Br2 N2 Nb1 Sc1 (P6̄m2) | MACE-MPA-0 (machine-learned potential) | shear modulus (VRH average): 15.81 GPa | Hill-averaged Young's modulus: 43.65 GPa | elastic stiffness coefficient c11: 106.5 GPa | elastic stiffness coefficient c12: 47.44 GPa | elastic stiffness coefficient c13: 29.92 GPa | elastic stiffness coefficient c33: 121.5 GPa
ordered Ga₀.₅Al₀.₅As (P3m1) | PBE | shear modulus (VRH average): 39.26 GPa | Hill-averaged Young's modulus: 97.85 GPa | elastic stiffness coefficient c11: 122.3 GPa | elastic stiffness coefficient c12: 41.47 GPa | elastic stiffness coefficient c13: 27.61 GPa
Ba2 Mn1 O6 Sn1 (P4/mmm) | SevenNet-l3i5 (machine-learned potential) (remark: not the ground state) | shear modulus (VRH average): 84.47 GPa | Hill-averaged Young's modulus: 207.7 GPa | elastic stiffness coefficient c11: 246.0 GPa | elastic stiffness coefficient c12: 64.36 GPa | elastic stiffness coefficient c13: 74.06 GPa | elastic stiffness coefficient c33: 234.6 GPa
B3 Ga1 P4 (Amm2), Ima2 configuration | PET-OMat-S (machine-learned potential) | shear modulus (VRH average): 93.86 GPa | Hill-averaged Young's modulus: 225.1 GPa | highest zone-center phonon frequency of the computed cell: 729.2 cm-1 | ΔE vs. P4̄3m order: 4.381 meV atom⁻¹
wurtzite zinc telluride | LDA | shear modulus (VRH average): 26.38 GPa | Hill-averaged Young's modulus: 68.40 GPa | elastic stiffness coefficient c11: 93.93 GPa | elastic stiffness coefficient c12: 41.54 GPa | elastic stiffness coefficient c13: 30.27 GPa | elastic stiffness coefficient c33: 112.3 GPa; vs experiment: ZnTe (F-43m): shear modulus = 23.5 GPa, Young's modulus = 61 GPa (literature aggregate value)
fcc Ir (Fm-3m) | PET-OMAD-S (machine-learned potential) | shear modulus (VRH average): 260.1 GPa | Hill-averaged Young's modulus: 637.1 GPa | elastic stiffness coefficient c11: 675.4 GPa | elastic stiffness coefficient c12: 240.9 GPa | elastic stiffness coefficient c44: 293.4 GPa | VRH Poisson's ratio: 0.225; vs experiment: shear modulus = 210 GPa (fcc, 298 K, annealed), Young's modulus = 524 GPa (annealed), C11 = 600 GPa (fcc, 298 K, adiabatic), C12 = 242 GPa (single crystal, 300 K), C44 = 256 GPa (fcc, 298 K), Poisson's ratio = 0.26
lithium arsenide (P6₃/mmc), at the lattice parameters of Li₃P | PBEsol | shear modulus (VRH average): 37.85 GPa | Hill-averaged Young's modulus: 90.72 GPa | elastic stiffness coefficient c11: 120.2 GPa | elastic stiffness coefficient c12: 29.75 GPa | elastic stiffness coefficient c13: 8.22 GPa
In2Ga3P3As2 (Cm) | PET-OMAD-S+D3(BJ) (machine-learned potential) | shear modulus (VRH average): 34.44 GPa | Hill-averaged Young's modulus: 89.08 GPa | VRH Poisson's ratio: 0.293 | empirically estimated Vickers hardness: 5.201 GPa | polycrystalline longitudinal sound velocity: 4.834 km/s | isotropic aggregate VS: 2.615 km/s
Cr1 O9 W2 (Cmmm) | MACE-MPA-0 (machine-learned potential) | shear modulus (VRH average): 68.95 GPa | Hill-averaged Young's modulus: 176.8 GPa
Pb1 S2 Sn1 (R3̄m) | PET-OMat-S (machine-learned potential) | shear modulus (VRH average): 26.52 GPa | Hill-averaged Young's modulus: 68.42 GPa | elastic stiffness coefficient c11: 87.75 GPa | elastic stiffness coefficient c12: 30.30 GPa | elastic stiffness coefficient c13: 44.27 GPa | elastic stiffness coefficient c33: 74.80 GPa
Hg1 Mg3 Se2 Te2 (Pmmm) | PET-OMat-S (machine-learned potential) | shear modulus (VRH average): 17.70 GPa | Hill-averaged Young's modulus: 47.45 GPa | VRH Poisson's ratio: 0.340 | polycrystalline longitudinal sound velocity: 3.580 km/s | isotropic aggregate VS: 1.761 km/s | Debye temperature (elastic): 201.4 K
C2 Cr1 Ta1 (R3̄m) | SevenNet-l3i5 (machine-learned potential) | shear modulus (VRH average): 132.3 GPa | Hill-averaged Young's modulus: 347.2 GPa | elastic stiffness coefficient c11: 503.4 GPa | elastic stiffness coefficient c12: 247.8 GPa | elastic stiffness coefficient c13: 216.7 GPa | elastic stiffness coefficient c33: 427.7 GPa
Hg2 Te3 Zn1 (I4̄m2) | PBE (remark: doubtful) | shear modulus (VRH average): 14.34 GPa | Hill-averaged Young's modulus: 38.20 GPa | elastic stiffness coefficient c11: 57.44 GPa | elastic stiffness coefficient c12: 24.27 GPa | elastic stiffness coefficient c13: 31.65 GPa | elastic stiffness coefficient c33: 50.75 GPa
PtPdCo2Si4 (Pm) | PET-OMat-S (machine-learned potential) | shear modulus (VRH average): 73.60 GPa | Hill-averaged Young's modulus: 193.7 GPa
Au2 Ga1 Gd2 Sb1 (P6̄m2) | SevenNet-0 (machine-learned potential) | shear modulus (VRH average): 18.62 GPa | Hill-averaged Young's modulus: 51.46 GPa | elastic stiffness coefficient c11: 148.2 GPa | elastic stiffness coefficient c12: 107.3 GPa | elastic stiffness coefficient c13: 60.81 GPa | elastic stiffness coefficient c33: 55.92 GPa
C1 N3 Nb4 (P3m1), P3m1 configuration, 25% heteroatomic pairs | PET-OMat-S (machine-learned potential) | shear modulus (VRH average): 116.7 GPa | Hill-averaged Young's modulus: 307.8 GPa | highest zone-center phonon frequency of the computed cell: 682.6 cm-1 | ΔE vs. P6̄m2 order: -34.74 meV atom⁻¹ | VRH Poisson's ratio: 0.318 | polycrystalline longitudinal sound velocity: 7.500 km/s
CuPt-ordered In₀.₅Ga₀.₅As (R3m) | LDA (remark: doubtful) | shear modulus (VRH average): 33.63 GPa | Hill-averaged Young's modulus: 85.94 GPa | VRH Poisson's ratio: 0.278 | empirically estimated Vickers hardness: 5.078 GPa | polycrystalline longitudinal sound velocity: 4.430 km/s | isotropic aggregate VS: 2.457 km/s
Cd1 Cr1 Mn1 O4 (C2/c) | PET-OMat-S (machine-learned potential) | shear modulus (VRH average): 47.83 GPa | Hill-averaged Young's modulus: 129.2 GPa | VRH Poisson's ratio: 0.350 | polycrystalline longitudinal sound velocity: 6.145 km/s | isotropic aggregate VS: 2.951 km/s | Debye temperature (elastic): 428.6 K
ordered Si₀.₅Ge₀.₅ (P3̄m1) | PBEsol | shear modulus (VRH average): 54.55 GPa | Hill-averaged Young's modulus: 133.7 GPa | elastic stiffness coefficient c11: 162.6 GPa | elastic stiffness coefficient c12: 47.28 GPa | elastic stiffness coefficient c13: 30.40 GPa | elastic stiffness coefficient c33: 188.7 GPa
FeCoMn2B4 (Pm) | SevenNet-l3i5 (machine-learned potential) | shear modulus (VRH average): 95.92 GPa | Hill-averaged Young's modulus: 252.9 GPa
Bi1 N1 Sr3 (Pm3̄m) | PBEsol | shear modulus (VRH average): 39.83 GPa | Hill-averaged Young's modulus: 93.56 GPa | elastic stiffness coefficient c11: 103.9 GPa | elastic stiffness coefficient c12: 19.92 GPa | elastic stiffness coefficient c44: 38.45 GPa
ordered Mg₀.₇₅Zn₀.₂₅Se (Pm3̄m) | PBEsol | shear modulus (VRH average): 42.95 GPa | Hill-averaged Young's modulus: 106.5 GPa | elastic stiffness coefficient c11: 133.9 GPa | elastic stiffness coefficient c12: 35.46 GPa | elastic stiffness coefficient c44: 39.21 GPa | VRH Poisson's ratio: 0.240
In3 P2 Sb1 (C222) | PET-MAD-S 1.6 (machine-learned potential) | shear modulus (VRH average): 26.44 GPa | Hill-averaged Young's modulus: 68.59 GPa | highest zone-center phonon frequency of the computed cell: 308.0 cm-1 | ΔE vs. I4̄m2 order: 3.842 meV atom⁻¹ | VRH Poisson's ratio: 0.297 | empirically estimated Vickers hardness: 3.993 GPa
zinc blende cadmium selenide | LDA | shear modulus (VRH average): 15.83 GPa | Hill-averaged Young's modulus: 43.80 GPa | elastic stiffness coefficient c11: 74.56 GPa | elastic stiffness coefficient c12: 56.60 GPa | elastic stiffness coefficient c44: 23.14 GPa; vs experiment: CdSe (F-43m): Young's modulus = 53 GPa (film, on GaSb (211)B substrate, nanoindentation); CdSe (P63mc): shear modulus = 15 GPa (polycrystal, 298 K)
calcium nitride hydride (P3̄m1) | SevenNet-0+D3(BJ) (machine-learned potential) | shear modulus (VRH average): 30.77 GPa | Hill-averaged Young's modulus: 77.29 GPa | elastic stiffness coefficient c11: 118.7 GPa | elastic stiffness coefficient c12: 38.45 GPa | elastic stiffness coefficient c13: 17.00 GPa | elastic stiffness coefficient c33: 98.66 GPa
C1 Nb1 Si1 Ti1 (P4/mmm) | MACE-MPA-0 (machine-learned potential) | shear modulus (VRH average): 73.98 GPa | Hill-averaged Young's modulus: 196.5 GPa | elastic stiffness coefficient c11: 296.2 GPa | elastic stiffness coefficient c12: 237.4 GPa | elastic stiffness coefficient c13: 80.15 GPa | elastic stiffness coefficient c33: 339.9 GPa
ordered Al₀.₂Sc₀.₈N (I4/m) | PBEsol | shear modulus (VRH average): 161.7 GPa | Hill-averaged Young's modulus: 388.9 GPa | elastic stiffness coefficient c11: 422.4 GPa | elastic stiffness coefficient c12: 119.7 GPa | elastic stiffness coefficient c13: 116.7 GPa
Co2 Fe2 Ni3 Pt1 (P4mm) | MACE-MPA-0 (machine-learned potential) | shear modulus (VRH average): 91.01 GPa | Hill-averaged Young's modulus: 236.4 GPa | elastic stiffness coefficient c11: 278.8 GPa | elastic stiffness coefficient c12: 156.8 GPa | elastic stiffness coefficient c13: 159.3 GPa | elastic stiffness coefficient c33: 256.7 GPa
austenite (iron) | SevenNet-l3i5 (machine-learned potential) (remark: not the ground state) | shear modulus (VRH average): 68.84 GPa | Hill-averaged Young's modulus: 174.0 GPa | elastic stiffness coefficient c11: 139.5 GPa | elastic stiffness coefficient c12: 114.6 GPa | elastic stiffness coefficient c44: 174.3 GPa | VRH Poisson's ratio: 0.264; vs experiment: Young's modulus = 120 GPa (austenite (fcc), 1185 K, dynamic technique), C11 = 154 GPa (γ (fcc), single crystal, 1428 K, adiabatic, approximate), C12 = 122 GPa (γ (fcc), single crystal, 1428 K, adiabatic, approximate), C44 = 77 GPa (fcc, 1428 K); Fe (Im-3m): shear modulus = 80 GPa (99.9+% purity), Poisson's ratio = 0.3 (298 K)
Co1 Ge3 Nb3 Pd2 (Amm2) | SevenNet-0 (machine-learned potential) | shear modulus (VRH average): 33.34 GPa | Hill-averaged Young's modulus: 93.27 GPa
ordered Cd₀.₂₅Mg₀.₇₅O (P4̄m2) | MACE-MPA-0 (machine-learned potential) | shear modulus (VRH average): 37.64 GPa | Hill-averaged Young's modulus: 100.4 GPa | elastic stiffness coefficient c11: 169.2 GPa | elastic stiffness coefficient c12: 43.99 GPa | elastic stiffness coefficient c13: 89.35 GPa | elastic stiffness coefficient c33: 126.3 GPa
diindium pentatelluride (I4/m) | PBEsol | shear modulus (VRH average): 15.28 GPa | Hill-averaged Young's modulus: 36.45 GPa | elastic stiffness coefficient c11: 42.58 GPa | elastic stiffness coefficient c12: 3.73 GPa | elastic stiffness coefficient c13: 8.41 GPa